{"compound": "InGa3P3As", "space_group": "R3m", "method": "evGW0@r2SCAN", "calculated smallest valence-to-conduction band gap at the same k-point [eV]": 1.309}
{"compound": "Ag2CdPbS2Se2", "space_group": "Fmm2, orthorhombic", "method": "HISS", "remark": "doubtful", "calculated smallest valence-to-conduction band gap at the same k-point [eV]": 0.650}
{"compound": "KNbSe3", "space_group": "R-3, rhombohedral", "method": "HSE03", "calculated smallest valence-to-conduction band gap at the same k-point [eV]": 1.600}
{"compound": "phosphorus (P)", "space_group": "Amm2, orthorhombic", "system": "biaxially strained by -2% in the (001) plane", "method": "HSE06+D3(BJ)", "calculated smallest valence-to-conduction band gap at the same k-point [eV]": 1.655, "experimental value": "unstrained P (black phosphorus (orthorhombic), Cmce): band gap = 0.33 eV (4.4 K, scanning tunneling spectroscopy)"}
{"compound": "MgBeZn2O4", "space_group": "I-42m", "method": "DD-PBE0", "calculated smallest valence-to-conduction band gap at the same k-point [eV]": 4.769}
{"compound": "kesterite CZTS", "system": "-4.5% uniaxial strain parallel to [001]", "method": "GGA-PBEsol", "remark": "doubtful: the gap is so narrow that the bands may be crossed or inverted", "calculated smallest valence-to-conduction band gap at the same k-point [eV]": 0.051}
{"compound": "In3AlP3Sb", "space_group": "R3m, rhombohedral", "method": "r²SCAN", "calculated smallest valence-to-conduction band gap at the same k-point [eV]": 0.723}
{"compound": "monoclinic wolframite scandium niobate", "system": "biaxially strained by +2% in the (001) plane", "method": "optB86b-vdW", "calculated smallest valence-to-conduction band gap at the same k-point [eV]": 3.554, "experimental value": "ScNbO4 (P2/c): optical gap = 4.8 eV (from a fit with excitons, not a Tauc plot, at room temperature, by diffuse reflectance, on a powder)"}